Simulation summary

crystal; symmetry; functional; remark; result; measured
As2SSe2; Immm, orthorhombic; r2SCAN; -; near-Fermi-level density of states (DOS, window half-width ≈ 0.4 eV) 0.340 states/eV per atom; -
Ir2AuZn3; P4/mmm; r2SCAN+D3(BJ)-ATM+SOC; -; near-Fermi-level density of states (DOS, window half-width ≈ 0.4 eV) 0.365 states/eV per atom; -
Nb10GaGe; C2/m, monoclinic; PBEsol; -; "near-Fermi-level density of states (DOS, window half-width ≈ 0.4 eV) 0.858 states/eV per atom; Hill shear modulus 51.33 GPa; Young's modulus (Voigt–Reuss–Hill average) 140.7 GPa; Γ-point frequency of the computational cell's topmost phonon branch 248.5 cm⁻¹; mixing enthalpy with respect to Cmmm Nb5Ge and Cmmm Nb5Ga -1.308 meV per atom; Voigt-Reuss-Hill Poisson ratio ν_VRH 0.370"; -
LaY2Au2Zn; I4mm, tetragonal; PBEsol; -; "near-Fermi-level density of states (DOS, window half-width ≈ 0.4 eV) 0.783 states/eV per atom; mixing enthalpy with respect to P4/mmm Y3Au2Zn and P4/mmm La3Au2Zn 16.36 meV per atom"; -
Sc6Pd3LiAg2; Immm, orthorhombic; OFR2; -; near-Fermi-level density of states (DOS, window half-width ≈ 0.4 eV) 0.764 states/eV per atom; -
Ta2FeCoNi4; Cmmm, orthorhombic; AM05; -; "near-Fermi-level density of states (DOS, window half-width ≈ 0.4 eV) 0.882 states/eV per atom; spin polarisation in the vicinity of the Fermi level -40.29 %; largest atomic spin magnetic moment 1.624 μ_B"; -
BaCu3O4; Cmmm, orthorhombic; EV93; -; "near-Fermi-level density of states (DOS, window half-width ≈ 0.4 eV) 0.186 states/eV per atom; spin polarisation in the vicinity of the Fermi level 15.65 %; largest atomic spin magnetic moment 0.428 μ_B"; -
CaYIr3Rh; R3m, rhombohedral; HSE06; -; "near-Fermi-level density of states (DOS, window half-width ≈ 0.4 eV) 0.543 states/eV per atom; Γ-point frequency of the computational cell's topmost phonon branch 231.5 cm⁻¹; mixing enthalpy with respect to F-43m CaYIr4 and F-43m CaYRh4 -10.96 meV per atom"; -
MnN (manganese mononitride); I4/mmm, tetragonal; TM; -; "near-Fermi-level density of states (DOS, window half-width ≈ 0.4 eV) 0.401 states/eV per atom; largest atomic spin magnetic moment 3.208 μ_B"; MnN (theta-MnN, tetragonally distorted NaCl type, I4/mmm): ordered moment = 3.3 μB (for Mn, 300 K, neutron powder diffraction)
1T-vanadium(IV) telluride; -; BEEF-vdW; -; "near-Fermi-level density of states (DOS, window half-width ≈ 0.4 eV) 0.844 states/eV per atom; spin polarisation in the vicinity of the Fermi level 63.04 %; largest atomic spin magnetic moment 1.339 μ_B"; -
LaCo3Al2; P6/mmm, hexagonal; WC; -; "near-Fermi-level density of states (DOS, window half-width ≈ 0.4 eV) 1.114 states/eV per atom; spin polarisation in the vicinity of the Fermi level -23.11 %; largest atomic spin magnetic moment 0.252 μ_B"; -
VAl5; P6322, hexagonal; HSE06; -; near-Fermi-level density of states (DOS, window half-width ≈ 0.4 eV) 0.384 states/eV per atom; -
MnCdZnO3; P-3m1, trigonal; PBEsol+SOC; not the ground state; "near-Fermi-level density of states (DOS, window half-width ≈ 0.4 eV) 0.256 states/eV per atom; largest atomic spin magnetic moment 4.390 μ_B; magnitude of the largest atomic orbital magnetic moment 0.001 μ_B"; -
Sr5LaMg2Ag4; I4/mmm, tetragonal; PBEsol+SOC; -; near-Fermi-level density of states (DOS, window half-width ≈ 0.4 eV) 0.781 states/eV per atom; -
Sc2TiPd3; P2/m; optB86b-vdW; -; near-Fermi-level density of states (DOS, window half-width ≈ 0.4 eV) 0.985 states/eV per atom; -
Mg4PdAu3Al2; C2, monoclinic; WC; -; near-Fermi-level density of states (DOS, window half-width ≈ 0.4 eV) 0.327 states/eV per atom; -